Compound; Symmetry; Theory; Computed least direct gap [eV]; expt.
NbON; Pmmn; DFT-HSE06; 1.95; NbON (P21/c): band gap = 2.1 eV (film)